DFT results

AlB2-type CrB2 in P6/mmm, +2.25% shear strain between [1-100] and [11-20] | hybrid DFT (HSE06) (remark: without LO-TO splitting) | highest optical phonon frequency at Γ 948 cm⁻¹
K3Sc2AlSb3H3 in R3 | hybrid DFT (HSE06) (remark: without LO-TO splitting) | highest optical phonon frequency at Γ 1592 cm⁻¹
Ca$_2$HgZnSe$_4$ in R3m, rhombohedral | PET-MAD-S 1.6 (machine-learned potential) (remark: without LO-TO splitting) | highest optical phonon frequency at Γ 266 cm⁻¹
ordered HgS$_{0.25}$Se$_{0.75}$ in P$\bar{4}$m2, tetragonal | DFT (r2SCAN) (remark: without LO-TO splitting) | highest optical phonon frequency at Γ 229 cm⁻¹
CsCaSb in P4/nmm | DFT (r2SCAN) (remark: without LO-TO splitting) | highest optical phonon frequency at Γ 195 cm⁻¹
burnt lime, uniaxial strain ε = +1.6% along [110] | DFT (LDA) (remark: without LO-TO splitting) | highest optical phonon frequency at Γ 300 cm⁻¹ [observed: unstrained CaO (Fm-3m): highest zone-centre phonon 295 cm⁻¹ (infrared dielectric response)]
TiMoInC in P63mc | hybrid DFT (HSE06) (remark: without LO-TO splitting) | highest optical phonon frequency at Γ 680 cm⁻¹
ZnVF$_6$ in P312, trigonal, cell parameters taken from ZnNbF$_6$ | MACE-MPA-0 (machine-learned potential) (remark: without LO-TO splitting) | highest optical phonon frequency at Γ 589 cm⁻¹